First-principles data

Crystal  Symmetry  Case  Theory  Remark  Result  experiment
Pb2Zn2S3Se  P3m1  -  TASK  -  hole eff. mass (directional harmonic avg.) 0.514 m₀  -
BaCaZn2Ga2  P-3m1  -  optB88-vdW  -  average DOS within approximately ±0.2 eV of the Fermi level 0.448 states/eV per atom  -
CoGa2  P4/mmm  -1% (110) biaxial strain  r²SCAN  -  electron-phonon coupling constant λ 0.360; electron mean free path λ (300 K) 12.65 nm  -
Ti3TaAl4  C2  -  PBEsol  without LO-TO splitting  highest optical phonon frequency at Γ 384 cm⁻¹  -
KTlBa2Br6  R3  -  PBEsol  -  bulk modulus 16 GPa  -
Hg3ZnSeTe3  Pmm2  +0.8% (001) biaxial strain  r²SCAN  -  maximum distance from Zn to its first-shell neighbors 2.685 Å; strain perpendicular to the (001) plane -1.082 %  -
CsCaAt3  P63/mmc  -  r²SCAN+D3(BJ)-ATM  without LO-TO splitting  highest optical phonon frequency at Γ 230 cm⁻¹  -
cesium hexafluorozirconate  P-3m1  -  vdW-DF-C09  -  average volume per atom 18.6 Å3/atom  volume = 19.81 Å³/atom (diffraction)
AgCr4NiS8  F-43m  fixed AgCr4NiSe8 cell  LDA  doubtful  magnetization M 0.65 Bohr magnetons per atom  -
MgZrTeO6  P312  +1% (11-20) biaxial strain  PET-MAD-S 1.6+D3(BJ) (machine-learned potential)  -  wavenumber of the lowest-lying optical phonon at the Brillouin zone centre (negative if imaginary) 61.40 cm⁻¹  -
BaBi2O4  R-3m  -  HSE06+D3  -  wavenumber of the lowest-lying optical phonon at the Brillouin zone centre (negative if imaginary) 41.06 cm⁻¹  -
RuRhPtAl3  Amm2  -3% biaxial strain in the (001) plane  r²SCAN+SOC  -  average DOS within approximately ±0.2 eV of the Fermi level 0.195 states/eV per atom  -
La2Pt2Zn  Immm  -  HSE06  -  computed bandgap energy 0.00 eV  -
NbZrCu2  P4mm  -  HSE06  without LO-TO splitting  highest optical phonon frequency at Γ 245 cm⁻¹  -
Sn4SSeTe2  Pm  -  HSE06  -  computed lowest direct band-gap energy E_dir 1.031 eV  -
ordered Si0.5Sn0.5  R3m  -  PET-OMAD-S (machine-learned potential)  -  lattice thermal conductivity (κ_xx + κ_yy + κ_zz)/3 at 300 K 32.46 W/mK; κ_ph(300 K) perpendicular to the c axis 34.49 W/mK; c-axis phonon thermal conductivity κ_ph at T = 300 K 28.41 W/mK; isotopically pure lattice thermal conductivity κ_pure at 300 K, averaged over x, y and z 38.12 W/mK  -
LiGaSTe  Cc  -  mBJ  doubtful  electron band mass 0.68 m₀  -
B3AlAsSb3  R3m  -  r²SCAN  -  crystal density 5.332 g cm⁻³; mean nearest-neighbour distance 2.296 Å; a 3.766 Å; cell length c 38.01 Å; mean distance between the arsenic site and the 4 closest atoms 2.310 Å  -
α-tantalum hemicarbide  -  -0.8% (11-20) biaxial strain  MACE-MPA-0 (machine-learned potential)  -  wavenumber of the lowest-lying optical phonon at the Brillouin zone centre (negative if imaginary) 116.8 cm⁻¹  -
ZrTiPt2Si2  P-4m2  -  HSE06  -  a 4.222 Å; cell length c 5.975 Å; crystal density 9.130 g cm⁻³; mean nearest-neighbour distance 2.572 Å; average distance between Pt and its 8 nearest neighbours 2.587 Å  -
InAl5AsSb5  P3m1  under an applied pressure of 3 GPa  HSE06  without LO-TO splitting  highest optical phonon frequency at Γ 382 cm⁻¹  -
Zr3SSeTe4  P3m1  -  r²SCAN+rVV10  -  average DOS within approximately ±0.2 eV of the Fermi level 0.151 states/eV per atom  -
Hg7Sn  Fm-3m  -  rVV10  -  formation energy per atom 0.04 eV per atom  -
CdMg3S2Te2  Pm  ε_biax = +1.5% in the (001) plane, all other strains zero  r²SCAN  -  static dielectric constant 8.3  -